DFT results

Na₂In₂SiS₆ (Cc) by revPBE+D3 → formation energy per atom -0.9 eV/atom
molybdenum sesquisulfide (P2₁/m) by optB86b-vdW → formation energy per atom -0.8 eV/atom; vs experiment: formation enthalpy -407.1 kJ/mol (298.15 K, from regression of equilibrium data, high-temperature equilibrium data)
calcite-type iron borate (R-3c) by BLYP → formation energy per atom -1.9 eV/atom
Tl4Nb2S11 (P-1) by vdW-DF2 → formation energy per atom -0.7 eV/atom
alamosite (lead metasilicate) by vdW-DF2 → formation energy per atom -2.4 eV/atom; vs experiment: formation enthalpy -273.83 kcal/mol (alamosite)
α-tin selenide (Pnma) by BEEF-vdW, with its ensemble's spread → formation energy per atom -0.5 eV/atom; vs experiment: formation enthalpy -92 kJ/mol, or -0.477 eV/atom (298 K)
TlCl (Pm-3m) by r2SCANh → formation energy per atom -1.2 eV/atom; vs experiment: formation enthalpy -48.6 kcal/mol, or -1.05 eV/atom (298 K)
C40 niobium disilicide by HSE06 hybrid DFT → formation energy per atom -0.6 eV/atom; vs experiment: formation enthalpy -32.1 kcal/mol (298 K)
ErPt₂ (Fd-3m) by rVV10 → formation energy per atom -1.1 eV/atom; vs experiment: formation enthalpy -323.3 kJ/mol (powder, direct synthesis calorimetry)
C15 YFe₂ (Fd-3m) by PBE0 → formation energy per atom 0.1 eV/atom
orthorhombic gadolinium orthoferrite by rVV10 → formation energy per atom -2.6 eV/atom; vs experiment: formation enthalpy -1370 kJ/mol (compiled experimental thermochemistry)
nickel orthosilicate (Fd-3m) by DFT (PBEsol) → formation energy per atom -1.5 eV/atom; vs experiment: formation enthalpy -1390 kJ/mol (powder, 298.15 K)
double perovskite lanthanum magnesium titanate by optB86b-vdW → formation energy per atom -3.5 eV/atom
manganese aluminate spinel (Fd-3m) by revPBE+D3 (remark: D3 may have made this false) → formation energy per atom -2.6 eV/atom; vs experiment: formation enthalpy -2100.4 kJ/mol, or -3.1099 eV/atom (cubic, 298 K)
tetragonal thallium indium diselenide by vdW-DF3-opt2 → formation energy per atom -0.5 eV/atom
α-BaZn2As2 (Pnma) by DFT (PBE) → formation energy per atom -0.7 eV/atom
double perovskite Ca₂InNbO₆ by BLYP → formation energy per atom -2.7 eV/atom
Y3Fe5O12 (Ia-3d) by r2SCAN+rVV10 → formation energy per atom -2.6 eV/atom; vs experiment: formation enthalpy -4980 kJ/mol (cubic garnet, powder, 298 K, oxide melt drop solution calorimetry)
Fe2P-type Pd₂Ge by BEEF-vdW, with its ensemble's spread → formation energy per atom -0.5 eV/atom
ilmenite FeTiO3 (R-3) by B3LYP → formation energy per atom -2.7 eV/atom; vs experiment: formation enthalpy -295.55 kcal/mol (298 K)
chalcopyrite zinc tin antimonide by r2SCAN+rVV10, corrected for spin-orbit coupling → formation energy per atom -0.1 eV/atom
monteponite (cadmium oxide) by B3LYP → formation energy per atom -1.1 eV/atom; vs experiment: formation enthalpy -258.35 kJ/mol (single crystal, 298 K)
rock-salt rubidium chloride by LAK → formation energy per atom -2.3 eV/atom; vs experiment: formation enthalpy -430.5 kJ/mol (298 K)
tetrahydroxydiboron (P2₁/c) by DFT (PBEsol) → formation energy per atom -1.4 eV/atom; vs experiment: H4B2O4 (phase not stated): formation enthalpy -335.6 kcal/mol (single crystal, 298 K, reaction calorimetry)